DFT results

Q: What does DFT-r2SCAN give for CrNb8VO7 [P4/mmm]?
A: The formation energy per atom is -1.80 eV per atom.

Q: What does r²SCAN+rVV10 give for CuTiTeO₅ [P1̄]?
A: The volume is 12.4 Å³/atom.

Q: What does DFT-r2SCAN give for Ba₃YN₃ [R3m]?
A: The computed band gap is 0.00 eV.

Q: What does PBEsol+DMFT at 600 K with a fixed double counting, paramagnetic give for ScTi₄Co₃Pd₁₂ [R3m] (double counting: fixed, bands: pbesol, kelvin: 600)?
A: The energy gap from paramagnetic DMFT is 0.0 eV, the DMFT mass renormalization is 1.80, the linear specific-heat coefficient γ (DMFT, per f.u.) is 83.7 mJ/(mol K²), the largest dynamically screened local magnetic moment along a single axis in the paramagnetic phase (DMFT) is 0.72 μB and the largest instantaneous local magnetic moment along one axis from DMFT is 1.62 μB.

Task: estimate the r²SCAN+U result for Cs₄BiCu₆SbF₂₂ [Pm].
Answer: B0 35 GPa

Task: estimate the PET-MAD, harmonic, on a structure that the potential relaxed and DFT didn't result for LaYCrO₆ [P1̄].
Answer: lowest zone-center optical phonon frequency (MLIP, imaginary shown as negative) 66 cm⁻¹, maximum phonon frequency at Γ from a machine-learned interatomic potential (no NAC) 967 cm⁻¹, minimum phonon frequency over cell-doubling q-points with a machine-learned interatomic potential (negative values denote imaginary frequencies) 41 cm⁻¹, MLIP minimum phonon frequency ω_min (negative if imaginary, otherwise 0) 0 cm⁻¹, MLIP maximum phonon frequency 990 cm⁻¹ and mean phonon frequency ⟨ω⟩ (MLIP) 356 cm⁻¹

Q: What does r²SCAN+rVV10 give for RbCdInBi₂ [P2/m]?
A: The formation energy per atom is -0.28 eV per atom.

Task: estimate the DFT-r2SCAN result for Zr₃BN₅ [Pbam].
Answer: volume 11.8 Å³/atom

Q: What does PET-MAD, harmonic, on a structure that the potential relaxed and DFT didn't give for WCu [P1̄]?
A: The lowest zone-center optical phonon frequency (MLIP, imaginary shown as negative) is 7 cm⁻¹, the maximum phonon frequency at Γ from a machine-learned interatomic potential (no NAC) is 289 cm⁻¹, the minimum phonon frequency over cell-doubling q-points with a machine-learned interatomic potential (negative values denote imaginary frequencies) is 3 cm⁻¹, the MLIP minimum phonon frequency ω_min (negative if imaginary, otherwise 0) is 0 cm⁻¹, the MLIP maximum phonon frequency is 289 cm⁻¹ and the mean phonon frequency ⟨ω⟩ (MLIP) is 155 cm⁻¹.

Task: estimate the GW (G0W0 from r²SCAN) result for CsBaSi₂NH₆F₂₂ [P1].
Answer: computed band gap 10.61 eV

Task: estimate the r²SCAN+U+rVV10 result for iron oxyhydroxide [R3m].
Answer: B0 106 GPa
Experimentally, FeO(OH) (goethite, Pnma) has a bulk modulus of 140.3 GPa (298 K, fitted with K' = 4.6, diamond anvil cell XRD).

Q: What does r²SCAN+U give for SrTi₁₁O₂₀ [P1̄] (remark: not an altermagnet)?
A: The current spin polarization along the optimal direction is 0.00 %, the largest altermagnetic splitting between spin-up and spin-down bands is 0.00 eV and the average AM spin splitting is 0.000 eV.

Q: What does r²SCAN+rVV10 give for Y₂Mn₂Te₅ [C2/m]?
A: The maximum atomic magnetic moment μ_max is 4.44 μB, the μ_0M_s is 0.00 T and the lowest energy among non-FM spin configurations, referenced to FM is -31 meV per magnetic atom.

Task: estimate the DFT-r2SCAN result for CuZr2N3 [R-3m].
Answer: G-modulus 57 GPa and Young's modulus of elasticity 155 GPa

Q: What does r²SCAN+U+rVV10 give for Bi₃NiO₆ [P1] (remark: the magnetic order is undecided)?
A: The maximum atomic magnetic moment μ_max is 1.69 μB, the μ_0M_s is 0.05 T and the lowest energy among non-FM spin configurations, referenced to FM is -1 meV per magnetic atom.

Q: What does r²SCAN+U+rVV10 give for Co2HfSnO6 [I4122]?
A: The maximum atomic magnetic moment μ_max is 2.59 μB, the μ_0M_s is 0.30 T and the lowest energy among non-FM spin configurations, referenced to FM is -18 meV per magnetic atom.

Q: What does DFT-r2SCAN give for InSiPS₂ [P222]?
A: The formation energy per atom is -0.58 eV per atom.

Task: estimate the DFT-r2SCAN result for ScAlO3 [R-3].
Answer: B0 217 GPa
As measured, ScAlO3 (orthorhombic perovskite, Pnma) has a bulk modulus of 232 GPa (298 K).

Task: estimate the r²SCAN+rVV10 result for TaCO₄ [R3̄m].
Answer: net magnetic moment μ 0.00 μ_B/atom

Q: What does DFT-HSE06 give for BiFeMoSbO₇ [Cc]?
A: The computed smallest direct band-gap energy Eg,dir is 1.61 eV.

Task: estimate the DFT-r2SCAN result for BaSn₂O₅ [C2/m].
Answer: net magnetic moment μ 0.00 μ_B/atom

Task: estimate the DFT-r2SCAN result for PbMg₂O₄ [R3m].
Answer: crystallographic density Dx 6.32 g/cm3, E_compound − E_competing phases 31 meV atom⁻¹ and E_coh 4.61 eV per atom

Task: estimate the DFT-r2SCAN result for B2 rubidium fluoride (2 2 1).
Answer: surface energy per unit area 0.32 J/m2

Task: estimate the DFT-r2SCAN result for Zr₃O [P6₂22].
Answer: volume 18.0 Å³/atom
Measurements on Zr3O (R-3c) find a volume of 17.83 Å³/atom (diffraction).

Q: What does diffusion Monte Carlo on cohesion (with LDA's fixed nodes) give for Al₂AsP [I4̄2d]?
A: The DMC cohesive energy is 4.05 eV per atom.

Q: What does DFT-PBEsol give for Co2TiIn [Fm-3m]?
A: The formation energy per atom is -0.28 eV per atom.

Q: What does r²SCAN+U+rVV10 give for Ta₂VO₇ [Pnma] (remark: the magnetic order is undecided)?
A: The maximum atomic magnetic moment μ_max is 0.85 μB, the μ_0M_s is 0.10 T and the lowest energy among non-FM spin configurations, referenced to FM is 0.0 meV per magnetic atom.

Task: estimate the DFT-r2SCAN result for TiW₂Fe [Fm3̄m].
Answer: B0 210 GPa

Task: estimate the DFT-HSE06 result for MgSnSb₂ [P4̄m2].
Answer: computed band gap 0.30 eV

Task: estimate the r²SCAN+U result for Mg₃V₂O₅ [Immm].
Answer: crystallographic density Dx 4.40 g/cm3 and E_compound − E_competing phases 5 meV atom⁻¹

Task: estimate the DFT-r2SCAN result for Ta₂VNi₆Ga₃ [Immm].
Answer: crystallographic density Dx 10.70 g/cm3, E_compound − E_competing phases 34 meV atom⁻¹, E_coh 5.10 eV per atom and density of states at the Fermi level 0.53 per eV per atom

Q: What does DFT-HSE06 give for YCrS3 [R3c]?
A: The computed band gap is 1.35 eV.